Computed values

Within CHGNet 0.3.0 (machine-learned potential), MoNbAl4 (P2) (at 10 GPa) is found to have a volume of 14.8 Å³/atom.

In2Ga2AlN5 (C2221) (+1% uniaxial strain along [010], other dimensions held) was studied in AM05, where its effective mass of electrons equals 0.10 m0.

Within Stillinger-Weber (force field), ordered CdS0.5Te0.5 (Cm) (+2% biaxial strain in the (010) plane) is found to have a volume of 29.8 Å³/atom.

Within PBEsol, ordered Ge0.5Si2.5N4 (Pm) (-1% biaxial strain in the (001) plane) (remark: doubtful) is found to have a strain-induced change in total energy of 3.080 meV atom⁻¹.

Sn3S5Se (P3m1) (+3% uniaxial strain along [0001], other dimensions held) was studied in PBE+D3(BJ), where its average nearest-neighbor distance equals 2.602 angstrom, its shortest Se–neighbor distance in the first coordination shell equals 2.686 angstrom and its largest Se–ligand distance in the first coordination shell equals 2.686 angstrom.

Cu2InGaO4 (P2/m) (-3% uniaxial strain along [100], other dimensions held) was studied in revPBE+D3(BJ) (remark: doubtful), where its hole eff. mass (directional harmonic avg.) equals 1.019 m0.

Ga2NAs (F-43m) was studied in PET-MAD-S 1.6 (machine-learned potential), where its volume equals 17.0 Å³/atom.

BaEu2SiO5 (I4/mcm) was studied in PBE+U, where its lattice parameter along the a axis equals 7.049 angstrom and its c-axis length equals 11.07 angstrom.

Within PBEsol, delafossite AgInO2 (R-3m) (-1% biaxial strain in the (0001) plane) is found to have a lattice parameter along the a axis of 3.246 angstrom, a c-axis length of 18.93 angstrom, a mass density of 7.345 g/cm^3, an average nearest-neighbor distance of 2.090 angstrom, a shortest O–neighbor distance in the first coordination shell of 2.064 angstrom and a largest O–ligand distance in the first coordination shell of 2.168 angstrom. Experiment gives unstrained AgInO2 (R-3m) a = 3.277, c = 18.878 Å (diffraction).

Within PBE, Au (gold) is found to have a mass density of 18.21 g/cm^3, an average nearest-neighbor distance of 2.939 angstrom, a lattice parameter along the a axis of 4.157 angstrom and an average nearest-neighbor distance at the 12-coordinate Au site of 2.939 angstrom. When it is measured, the density is 19.29 g/cm³ (fcc, 293 K) and a = 4.079 Å (cubic, 300 K).

Pb2CGe (P-4m2) was studied in SevenNet-l3i5 (machine-learned potential), where its volume equals 26.0 Å³/atom.

wurtz-stannite AgCd2GaS4 was studied in SevenNet-l3i5 (machine-learned potential), where its heat of formation equals -0.58 eV atom⁻¹.